Compound, Symmetry, System, Method, Remark, Calculated E_gap [eV], lab value
NbAs2, I4/mmm, "(110) surface, 7.2 Å film", DFT-PBEsol, -, 0.00, "bulk NbAs2 (C2/m): band gap 0 eV (a metal, no gap)"
cerussite (PbCO3), Pnma, -, WC, -, 3.09, band gap 4.4 eV
Mo2WNb, Cmmm, "(0 1 0) slab, 4.5 Å slab", DFT-PBEsol, -, 0.00, -
α-NaFeO2-type BiKS2, -, "(11-20) slab, 6.1 Å slab", DFT (r2SCAN), -, 0.99, "bulk BiKS2 (R-3m): band gap 1.55 eV (powder, diffuse reflectance)"
HgTeWO6, P-42_1m, "(1 0 0) slab, 5.3 Å slab", HSE06@PBE, -, 4.40, -
CsKS, F-43m, "(110) surface, 13.7 Å film", DFT-PBEsol, -, 1.76, -
LiS, P6_3/mmc, -, HSE06@PBE, -, 2.05, -
ordered SnSe0.25S1.75, -, sheet, WC, -, 1.36, -
löllingite-type RuAs2, -, "(0 1 0) slab, 15.4 Å slab", hybrid DFT (HSE06), "doubtful: the step to a band edge, which was taken from another method's bands, may not hold here", 0.66, "bulk RuAs2 (Pnnm): band gap 0.69 eV (powder, temperature-dependent resistivity)"
NiFeB2, Pmn2_1, "(1 0 0) slab, 7.7 Å slab", DFT-PBE, doubtful, 0.00, -
LiCl, I4/mmm, -, PBE0@PBE, -, 8.36, LiCl (phase not stated): band gap 9.4 eV (minimum gap)
ordered Sn0.25Ge0.75S0.375Se0.625, Pm, -, rSCAN, -, 0.93, -
ordered Hf0.25Zr0.25Ti0.5O2, Pm, -, optB88-vdW, -, 2.07, -
TaYO4, I-4m2, "(1 0 0) slab, 8.0 Å slab", hybrid DFT (HSE06), -, 5.03, bulk TaYO4 (phase not stated): optical gap 5.0 eV (luminescence excitation spectrum)
TaAsP, C2/m, "(1 1 0) slab, 12.3 Å slab", DFT-PBE, -, 0.00, -
TiS, P6_3/mmc, "(10-10) slab, 5.6 Å slab", DFT (r2SCAN), -, 0.00, -
AgLi3PCl, R3m, "(11-20) slab, 10.6 Å slab", DFT-PBEsol, -, 1.50, -
HgTe, P3_221, "(10-10) slab, 6.8 Å slab", DFT-PBE, doubtful, 0.70, bulk HgTe (phase not stated): band gap 0.0 eV (zero-gap material)
chalcopyrite CdSnP2, I-42d, -, hybrid DFT (HSE06), -, 1.02, band gap 1.17 eV (chalcopyrite)
ordered Na0.5Li0.5YSe2, C2/m, -, HSE06@PBE, -, 2.64, -
AlBN2, P-4m2, -, PBE+D3(BJ), -, 3.07, -
GeSi2N4, P21/m, "(010) surface, 7.4 Å film", HSE06@PBE, -, 2.24, -
Sn3Se2S4, P-1, "sheet, 2L", PBE+D3(BJ), -, 1.19, -
tetragonal VLaO4, -, "(1 0 0) slab, 11.3 Å slab", hybrid DFT (HSE06), -, 4.34, "bulk VLaO4 (monoclinic monazite, P21/c): band gap 3.4 eV (powder, 300 K, diffuse reflectance)"